* silver chromium diselenide (R3m, #160), AFM, alternating (10$\bar{1}$0) planes: mBJ net spin moment 0.00 μB/atom [experimental value: AgCrSe2 (hexagonal delafossite-type, polar R3m): saturation moment per atom 0.7 μB (single crystal, in a saturating field, pulsed-field magnetization)]